Calculated properties

According to LDA, LaFeO3 [R-3c] (spins 90° spiral) has a density of states N(E) averaged over approximately EF ± 0.4 eV of 0.655 states/eV per atom and an energy relative to the FM-initialized state of 110.9 meV per Fe atom. At the PET-MAD-S 1.6 (machine-learned potential) level, Al5SeP4 [R-3m] shows a formation enthalpy of -0.50 eV/atom. According to PBEsol, trigonal SrFeCr₂O₈ [P3̄m1] has an elastic stiffness coefficient c13 of 46.77 GPa, an elastic stiffness coefficient c33 of 95.82 GPa, an elastic stiffness coefficient c44 of 27.76 GPa, a largest on-site spin moment of 3.419 Bohr magnetons, a Poisson's ratio from the Hill-averaged bulk and shear moduli of 0.335 and a vL (polycrystal) of 5.506 km/s. According to r²SCAN, trigonal Pb₂SSe [P3m1] (fixed Hg₂SSe cell) (remark: doubtful: the gap is so narrow that the bands may be crossed or inverted) has a theoretical lowest direct band-gap energy E_dir of 0.719 eV. When unstrained PbS0.5Se0.5 (alloy, Fm-3m) is measured, the band gap is 0.33 eV (300 K). At the PET-OMAD-S+D3(BJ) (machine-learned potential) level, HfW2Se8 [P-3m1] (remark: doubtful: it relaxed to a cell whose proportions differ from the given one's by over 8%) shows a volume per atom of 26.0 A^3/atom. According to HSE06, monoclinic Pd₂Au₃In₂ [C2/m] has a density of states N(E) averaged over approximately EF ± 0.2 eV of 0.263 states/eV per atom, a Voigt–Reuss–Hill shear modulus of 29.95 GPa, a polycrystalline Young's modulus (Hill) of 83.36 GPa, a Poisson's ratio from the Hill-averaged bulk and shear moduli of 0.392, a vL (polycrystal) of 3.481 km/s and a S-wave velocity of the polycrystalline material of 1.469 km/s. At the MS-B86bl level, cubic Mo₃Hg [Pm3̄n] shows a density of states N(E) averaged over approximately EF ± 0.2 eV of 0.494 states/eV per atom. According to SevenNet-0+D3(BJ) (machine-learned potential), Ga4Al3As7 [C2] (C2 order with 62% unlike pairs) has an elastic-constant Debye temperature TD of 299.1 K. At the PBEsol level, tetragonal LaZn₃Al [I4mm] (at a pressure of 8 GPa) shows a density of states N(E) averaged over approximately EF ± 0.2 eV of 0.434 states/eV per atom. According to rev-vdW-DF2, rhombohedral GeSb₂S₄ [R3m] (biaxially strained by -1.6% in the (0001) plane) has an E_strained − E_unstrained of 4.079 meV per atom and an average in-plane normal stress (+ tensile, − compressive) of -1.688 GPa. According to WC, trigonal thallium(I) selenide (Tl₂Se) [P3̄m1] has a B0 of 23 GPa. At the r2SCAN-L level, orthorhombic LaZrAgN [Cmcm] (biaxially strained by +1% in the (100) plane) shows a density of states N(E) averaged over approximately EF ± 0.2 eV of 0.568 states/eV per atom. According to r²SCAN, trigonal TlSnSbBr₆ [P312] (biaxially strained by -3.6% in the (0001) plane) has an E_strained − E_unstrained of 7.023 meV per atom and an average in-plane normal stress (+ tensile, − compressive) of -0.778 GPa. According to PBEsol, tetragonal MnCuCo₄Sn₂ [P4/mmm] (biaxially strained by +1.5% in the (001) plane) has a theoretical band-gap energy of 0.00 eV. At the r²SCAN level, hexagonal TaWIr₆ [P6̄m2] shows a volume per atom of 14.7 A^3/atom. At the r²SCAN level, monoclinic Ag₄SiGeS₆ [Cm] shows a me* of 0.23 m_0. According to HLE17, BaSrAgSb [F-43m] has a mh* (harmonic average over directions) of 0.263 m_0 and a median energy of optical excitations of 1.316 eV. At the M05-2X level, Mg3Zn4Te7 [Cm] shows a theoretical lowest direct band-gap energy E_dir of 4.797 eV. According to HSE12s, monoclinic Pb₃MoO₆ [C2/m] (biaxially strained by -1% in the (001) plane) has a theoretical lowest direct band-gap energy E_dir of 2.090 eV and a median energy of optical excitations of 5.822 eV. At the r2SCAN+SOC level, orthorhombic La₂BiTe [Cmme] (ε_biax = +1.5% in the (001) plane, all other strains zero) shows a density of states N(E) averaged over approximately EF ± 0.4 eV of 0.545 states/eV per atom. At the r²SCAN level, Co7Pd [Imm2] shows a formation enthalpy of 0.04 eV/atom. According to LDA, orthorhombic Ni₅Cu₃ [Cmmm] has a magnetization M of 0.19 μ_B/atom. According to rev-vdW-DF2, trigonal HfTaSe₄ [P3̄m1] (biaxially strained by +1.5% in the (0001) plane) has a volume per atom of 23.8 A^3/atom. At the SevenNet-0 (machine-learned potential) level, tetragonal Ca₂Sc₂O₅ [P4/mmm] shows an elastic stiffness coefficient c11 of 154.2 GPa, an elastic stiffness coefficient c12 of 182.9 GPa, an elastic stiffness coefficient c13 of 63.94 GPa, an elastic stiffness coefficient c33 of 156.8 GPa and an elastic stiffness coefficient c44 of 36.68 GPa.